First-principles data

| Compound | Space group | System | experiment | Theory | Result |
|---|---|---|---|---|---|
| Fr2NaScBr2Cl4 | I4/mmm | - | - | PET-MAD-S 1.6 (machine-learned potential) | G_VRH 12.31 GPa; VRH-averaged elastic modulus E 30.54 GPa; stiffness matrix element C11 38.60 GPa; stiffness matrix element C12 9.84 GPa; stiffness matrix element C13 8.23 GPa; stiffness matrix element C33 47.09 GPa |
| bct elemental silicon | I4/mmm | at p = 2 GPa | Si (Fd-3m) at ambient pressure: volume = 20.02 Å³/atom (298 K, diffraction) | SevenNet-0 (machine-learned potential) | V/N 20.9 Å^3/atom |